{"formula": "trigonal CdMg2N2", "sg": "P-3m1, #164", "xc": "r2SCAN meta-GGA", "average electron effective mass [m0]": 0.13}
{"formula": "cubic ordered RbBr0.25Cl0.75", "sg": "Pm-3m, #221", "xc": "PET-OMAD-S (machine-learned potential)", "v_t (polycrystal) [km s⁻¹]": 1.631, "θ_D from elastic constants [K]": 163.2}
{"formula": "TiB2", "sg": "P6/mmm", "case": "on the lattice of ZrB2", "xc": "DFT (PBEsol)", "phonon-limited in-plane resistivity ρ_ab at 300 K [uOhm cm]": 11.50, "300 K lattice-scattering resistivity along c [uOhm cm]": 14.26, "electron-phonon mass enhancement parameter λ": 0.134, "electron mean free path at 300 K [nm]": 22.13, "measured": "unstrained TiB2 (P6/mmm): resistivity 9 μΩ cm (298 K, probably sintered sample), resistivity 6.5 μΩ cm (single crystal, along c, 293 K)"}
{"formula": "zincblende ZnS", "sg": "F-43m, #216", "case": "+3% isotropic strain within the (001) plane", "xc": "Stillinger-Weber (force field)", "strain energy [meV atom⁻¹]": 9.216, "mean in-plane stress (negative in compression) [GPa]": 2.624}
{"formula": "Li2CN2", "sg": "I4/mmm", "case": "at 9 GPa", "xc": "PBE0", "calculated bandgap energy [eV]": 5.88}
{"formula": "LuNi2 Laves phase", "sg": "Fd-3m", "xc": "DFT (PBEsol)", "lattice parameter along the a axis [Å]": 6.971, "theoretical density [g/cc]": 11.47, "avg. NN distance r_NN [Å]": 2.606, "measured": "a = 7.083 Å (C15 Cu2Mg type)"}
{"formula": "monoclinic ordered Ta0.5Nb0.5Mo", "sg": "P2/m, #10", "xc": "optB88-vdW", "average volume per atom [Å³/atom]": 16.9}
{"formula": "rock-salt LaS", "sg": "Fm-3m", "case": "-0.8% biaxial strain in the (001) plane", "xc": "r2SCAN meta-GGA", "ab-plane ρ × λ [10⁻¹⁶ Ω m²]": 11.06, "product of resistivity and electron mean free path along the c direction [10⁻¹⁶ Ω m²]": 11.37, "strain energy [meV atom⁻¹]": 2.312, "mean in-plane stress (negative in compression) [GPa]": -1.866}
{"formula": "B1 TaC", "case": "under an applied pressure of 6 GPa", "xc": "PET-OMAD-S (machine-learned potential)", "remark": "without LO-TO splitting", "highest Γ-point phonon frequency [cm⁻¹]": 583}
{"formula": "rhombohedral ordered Sc0.5Ga0.5N", "sg": "R-3m, #166", "xc": "DFT-LDA", "average volume per atom [Å³/atom]": 10.0}
{"formula": "tetragonal ordered Ta0.5Nb0.5C", "sg": "P4/mmm, #123", "xc": "DFT (PBEsol)", "lattice parameter along the a axis [Å]": 3.144, "lattice parameter c [Å]": 4.445, "theoretical density [g/cc]": 11.26, "avg. NN distance r_NN [Å]": 2.222}
{"formula": "B2 CsI", "xc": "r2SCAN+D3(BJ)", "average volume per atom [Å³/atom]": 47.6, "measured": "volume 47.62 Å³/atom (diffraction)"}